First-principles data

Li4Mg3Hg2 (space group R3) by DFT-r2SCAN → net spin moment 0.0 μ_B/atom
LaO₆SrV₂ (space group I4̄) by r2SCAN+U+rVV10 → crystal density 6.06 g/cm³, ΔE vs. competing phases -5 meV atom⁻¹
spinel CoFe2O4 (space group Fd-3m), transition: Curie by r2SCAN+U fit to orders, mean field → mean-field estimate of the Curie point from Jij fitted to spin-configuration energies 373 K
BeGeP2 (space group I-42d) by DFT-r2SCAN → crystal density 3.41 g/cm³, atomisation energy per atom 3.95 eV/atom
CoF₃ (space group I4/mcm), element: Co by r2SCAN+U+V (U and V by linear response) → maximum atomic moment m_max within r²SCAN+U+V 3.14 μ_B
AuCl (space group Cmcm) by r2SCAN+rVV10 → crystal density 8.12 g/cm³, atomisation energy per atom 2.82 eV/atom [experiment: AuCl (I41/amd): cohesive energy = 2.73 eV per atom (heats of formation); AuCl (orthorhombic): density = 7.6 g/cm³ (298 K)]
HfRb₂Sb₂ (space group Ibam) by DFT-PBE → crystal density 4.47 g/cm³, ΔE vs. competing phases -1 meV atom⁻¹, atomisation energy per atom 3.12 eV/atom
LiNbO3 (space group Ima2) by DFT-r2SCAN → cell volume per atom 17 Å³/atom [experiment: LiNbO3 (R3c): volume = 10.62 Å³/atom (293 K, diffraction)]
AgCs₂F₆K (space group Fm3̄m) by r2SCAN+rVV10 → cell volume per atom 19 Å³/atom [experiment: volume = 19.31 Å³/atom (diffraction)]
AsH₂PSi₂ (space group Pm) by DFT-r2SCAN → cell volume per atom 20 Å³/atom
LuMgPb (space group P-62m), no spin by DFT-r2SCAN → shear modulus μ 22.1 GPa, modulus of elasticity 58.9 GPa
As₃Cd₄Cs (space group P4/mmm) by r2SCAN+rVV10 → cell volume per atom 27 Å³/atom [experiment: volume = 27.29 Å³/atom (200 K, diffraction)]
Cl₆Fr₂KY (space group I4/m) by DD-r2SCANH with spin-orbit coupling → DD-r²SCANH direct–fundamental gap difference Eg,dir − Eg 0.01 eV
ClLu₃O₄ (space group Cm) by DFT-HSE06 → ΔHf -3.4 eV/atom
BaLu₂NiO₅ (space group Immm) by DFT-r2SCAN → ΔHf -3.0 eV/atom
C₄Ca₃N₈Tl₂ (space group C2/m) by DFT-HSE06 → theoretical smallest direct band-gap energy Eg,dir 2.82 eV
F₃Ni (space group P312), double counting: following, kelvin: 600 by PBEsol+DMFT at 600 K with no U on the anions → proportion of states on the magnetic ions at the poorer edge of the DMFT band gap, defined as 0 if the gap is absent or set by a broad band 6 %
MnO₆SrTe (space group P312) by r2SCAN+U → maximum local moment m_max 2.62 μ_B, μ0M 0.00 T, min(E_non-FM) − EFM -1 meV per magnetic atom
MnRh₂Tc (space group Pmma) by DFT-PBEsol → maximum local moment m_max 2.72 μ_B, μ0M 0.00 T, absolute value of the spin polarization at EF 0.0 %, min(E_non-FM) − EFM -258 meV per magnetic atom
Br₄Cs₂Pd (space group I4/mmm) by DFT-r2SCAN → crystal density 3.81 g/cm³, ΔE vs. competing phases -25 meV atom⁻¹, atomisation energy per atom 2.93 eV/atom
HKO₄S (space group P2₁2₁2₁) by G0W0 with the Bethe-Salpeter equation (from r2SCAN) → theoretical optical energy gap from BSE on top of G0W0 8.09 eV, lowest direct excitonic transition energy from G₀W₀ and the Bethe–Salpeter equation 8.14 eV, theoretical exciton binding energy Eb accounted for in the optical band gap 1.43 eV
bismuthinite (Bi₂S₃) (space group Pnma) by r2SCAN with spin-orbit coupling → r²SCAN spin-splitting energy ΔE at the VBM 0.000 meV, αR (VBM, r2SCAN) 0.00 eV Å, CBM spin splitting (r2SCAN) 0.000 meV, r2SCAN Rashba coefficient αR at the CBM 0.00 eV Å, r2SCAN VBM valley splitting 0.000 meV
LiNbO3-type NiO₃Pb by r2SCAN+U+rVV10 → cell volume per atom 12 Å³/atom
AsBiMnO₅ (space group C2/c) by r2SCAN+U → crystal density 6.42 g/cm³, ΔE vs. competing phases 53 meV atom⁻¹
Pb2EuSbO6 (space group R-3) by DFT-r2SCAN → maximum local moment m_max 5.95 μ_B, μ0M 0.47 T, min(E_non-FM) − EFM 1 meV per magnetic atom
C₂NbW (space group Pnma) by DFT-PBE → crystal density 11.33 g/cm³, ΔE vs. competing phases 211 meV atom⁻¹, atomisation energy per atom 7.92 eV/atom, DOS(EF) 0.27 per eV per atom
Bi₃InTe₆ (space group R3m) by DFT-HSE06 → theoretical bandgap 0.5 eV
Cu₂O₄S (space group Fddd) by DFT-HSE06 → theoretical smallest direct band-gap energy Eg,dir 3.05 eV
AgI₆MnTi (space group P312), double counting: following, kelvin: 600 by PBEsol+DMFT at 600 K, paramagnetic → paramagnetic DFT+DMFT gap 0.5 eV, maximum persistent local magnetic moment along one axis in the paramagnetic state (DMFT) 4.8 μ_B, largest unscreened (instantaneous) local moment along one axis within DMFT 4.86 μ_B
MnPt (space group I4₁/amd) by DFT-PBE → cell volume per atom 15 Å³/atom [experiment: MnPt (P4/mmm): volume = 14.66 Å³/atom (diffraction)]
TmRh3B (space group Pm-3m) by DFT-PBE → shear modulus μ 91.6 GPa, modulus of elasticity 237 GPa
Na2GeB3 (space group R-3m) by DFT-r2SCAN → ΔHf -0.1 eV/atom